Q: What does DD-r²SCANH give for AlNbF8 [Amm2, No. 38]?
A: The calculated Eg is 9.93 eV.

Task: estimate the DFT (LDA) result for In3Al2P2Sb3 [R3m, No. 160].
Answer: calculated Eg 0.00 eV

Task: estimate the HSE06+D3 result for ordered GaTe0.5Se0.5 [P-3m1, No. 164].
Answer: calculated Eg 0.98 eV
In experiments on GaTe0.5Se0.5 (alloy, monoclinic, C2/m), the band gap is 1.8 eV (nanostructure, photoluminescence).

Q: What does TASK give for Hf4ZrS10 [C2/m] (+4.5% shear strain between [010] and [001])?
A: The calculated Eg is 1.74 eV.

Task: estimate the HSE06+D3 result for SnPt2S3Se3 [P3m1, No. 156] ((0001) biaxial strain, ε∥ = -2.4%, ε⊥ = 0).
Answer: calculated Eg 1.27 eV

Q: What does DFT (r2SCAN) give for Ti3Nb3C4 [P3m1]?
A: The calculated Eg is 0.00 eV.

Task: estimate the rVV10 result for C6H5IN2 [P-1, No. 2].
Answer: calculated Eg 1.10 eV

Q: What does hybrid DFT (HSE06) give for MgSn3C [Pm-3m, No. 221]?
A: The calculated Eg is 0.00 eV.

Q: What does vdW-DF-C09 give for HfTaNb2S8 [C2/m] (+3% biaxial strain in the (100) plane)?
A: The calculated Eg is 0.00 eV.

Task: estimate the hybrid DFT (HSE06) result for URuB4 [Cmmm] (+3% uniaxial strain along [001], other dimensions held).
Answer: calculated Eg 0.00 eV

Task: estimate the HSE06+D3(BJ) result for TaMo3S7Se [P3m1, No. 156].
Answer: calculated Eg 0.00 eV

Task: estimate the PBEsol+D3 result for C46H26Br6N8O12 [P-1].
Answer: calculated Eg 1.31 eV

Task: estimate the hybrid DFT (HSE06) result for MgMn2NP [Cmcm, No. 63].
Answer: calculated Eg 0.00 eV

Task: estimate the GW (G₀W₀@PBE) result for S [P3221] (at 1 GPa).
Answer: calculated Eg 3.36 eV
When S (Fddd) at ambient pressure is measured, the band gap is 2.6 eV (300 K).

Q: What does HSE06+D3 give for CCl3F [Pnma, No. 62] (under 6 GPa)?
A: The calculated Eg is 6.60 eV.

Task: estimate the vdW-DF3-opt1 result for BeHg3S4 [P-43m] (-1.2% biaxial strain in the (001) plane).
Answer: calculated Eg 0.24 eV